AuCuPb4Sn4 (C2) | PET-OMat-S (machine-learned potential) (remark: without LO-TO splitting) | highest Γ-point phonon frequency 143 cm-1
N4Ti2WZr (P2/m) | PET-OMat-S (machine-learned potential) (remark: without LO-TO splitting) | highest Γ-point phonon frequency 556 cm-1
H2PRb5 (P4/mmm) | PBE+D3(BJ) (remark: without LO-TO splitting) | highest Γ-point phonon frequency 645 cm-1
OZn | PET-MAD-S 1.6 (machine-learned potential) (remark: without LO-TO splitting) | highest Γ-point phonon frequency 545 cm-1 [experimental value: highest zone-centre phonon 551.7 cm⁻¹ (single crystal, 10 K, inelastic neutron scattering)]
Al2Sc3N5 (C2/m) | MACE-MPA-0 (machine-learned potential) (remark: without LO-TO splitting) | highest Γ-point phonon frequency 597 cm-1
SeTeW (P-3m1), -1% biaxial strain in the (0001) plane | SevenNet-0+D3(BJ) (machine-learned potential) (remark: without LO-TO splitting) | highest Γ-point phonon frequency 241 cm-1
Ac2ZnSn (Fm-3m) | DFT (PBEsol) (remark: without LO-TO splitting) | highest Γ-point phonon frequency 114 cm-1
Bi2CuLiS6 (R3) | MACE-MPA-0 (machine-learned potential) (remark: without LO-TO splitting) | highest Γ-point phonon frequency 328 cm-1
Au2BiSb (P4/mmm) | SevenNet-l3i5 (machine-learned potential) (remark: without LO-TO splitting) | highest Γ-point phonon frequency 148 cm-1
ordered Mg0.5Zn0.5Se (P3m1) | MACE-MPA-0 (machine-learned potential) (remark: without LO-TO splitting) | highest Γ-point phonon frequency 304 cm-1
SnSe2 (P42/mnm) | MACE-MPA-0 (machine-learned potential) (remark: without LO-TO splitting) | highest Γ-point phonon frequency 169 cm-1
Cr2MoN3 (Immm) | MACE-MPA-0 (machine-learned potential) (remark: without LO-TO splitting) | highest Γ-point phonon frequency 431 cm-1
F6InNa2Sc (Fm-3m) | PET-MAD-S 1.6 (machine-learned potential) (remark: without LO-TO splitting) | highest Γ-point phonon frequency 514 cm-1
Mg2S3Sn (Immm) | DFT (r2SCAN) (remark: without LO-TO splitting) | highest Γ-point phonon frequency 278 cm-1
CdCl6Cs2Sn (P4/mmm), on the lattice of Cs2SnGeCl6 | DFT (LDA) (remark: without LO-TO splitting) | highest Γ-point phonon frequency 259 cm-1
HfSi2Ta (Pmmm) | MACE-MPA-0 (machine-learned potential) (remark: without LO-TO splitting) | highest Γ-point phonon frequency 363 cm-1
cubic CaF2, -0.75% uniaxial strain along [110] | DFT (PBE) (remark: without LO-TO splitting) | highest Γ-point phonon frequency 310 cm-1 [experimental value: unstrained CaF2 (fluorite, Fm-3m): highest zone-centre phonon 323 cm⁻¹ (single crystal, 300 K, Raman spectroscopy)]
O2Sn (R32) | DFT (PBE) (remark: without LO-TO splitting) | highest Γ-point phonon frequency 811 cm-1 [experimental value: O2Sn (rutile, P42/mnm): highest zone-centre phonon 779.2 cm⁻¹ (powder, Raman)]
L10 NiZn | PET-OMAD-S (machine-learned potential) (remark: without LO-TO splitting) | highest Γ-point phonon frequency 264 cm-1
GeNiPt3Si3 (Pm) | SevenNet-l3i5 (machine-learned potential) (remark: without LO-TO splitting) | highest Γ-point phonon frequency 391 cm-1
cubic O3Re (Pm-3m), -1% uniaxial strain along [001] | MACE-MPA-0 (machine-learned potential) (remark: without LO-TO splitting) | highest Γ-point phonon frequency 753 cm-1
In2O (Pn-3m) | DFT (PBE) (remark: without LO-TO splitting) | highest Γ-point phonon frequency 255 cm-1
MgNSbSi (P3m1), +1% uniaxial strain along [0001] | RPBE (remark: without LO-TO splitting) | highest Γ-point phonon frequency 828 cm-1
2H-MoTe2 | DFT (LDA) (remark: without LO-TO splitting) | highest Γ-point phonon frequency 293 cm-1 [experimental value: highest zone-centre phonon 290 cm⁻¹ (micro-Raman)]
tetragonal C2La, -0.8% uniaxial strain along [001] | MACE-MPA-0 (machine-learned potential) (remark: without LO-TO splitting) | highest Γ-point phonon frequency 1682 cm-1
LaNbO6Sr2 (P4/mmm) | MACE-MPA-0 (machine-learned potential) (remark: without LO-TO splitting) | highest Γ-point phonon frequency 741 cm-1
AlNO4 (P3_221) | SevenNet-l3i5 (machine-learned potential) (remark: without LO-TO splitting) | highest Γ-point phonon frequency 1092 cm-1
Sr2HfRuO6 (P4/mmm) | SevenNet-0 (machine-learned potential) (remark: without LO-TO splitting) | highest Γ-point phonon frequency 755 cm-1
AlGaIn2O6 (R3) | SevenNet-0 (machine-learned potential) (remark: without LO-TO splitting) | highest Γ-point phonon frequency 625 cm-1
Pb5HgTe6 (P-6m2) | MACE-MPA-0 (machine-learned potential) (remark: without LO-TO splitting) | highest Γ-point phonon frequency 111 cm-1
O2W (P4_2/mnm), on the lattice of PbO2 | DFT (PBEsol) (remark: without LO-TO splitting) | highest Γ-point phonon frequency 375 cm-1
O2Ti (P4_2/nmc), at 8 GPa | DFT (LDA) (remark: without LO-TO splitting) | highest Γ-point phonon frequency 746 cm-1 [experimental value: O2Ti (rutile, P42/mnm) at ambient pressure: highest zone-centre phonon 826 cm⁻¹ (Raman-active B2g mode)]